Benchmark for Sm2Zn6Ge3 (P-62m)

Volume. In the lab it is 18.48 Å³/atom (diffraction). Calculations give 18.69 Å³/atom with DFT-PBE and 18.18 Å³/atom with DFT (r2SCAN).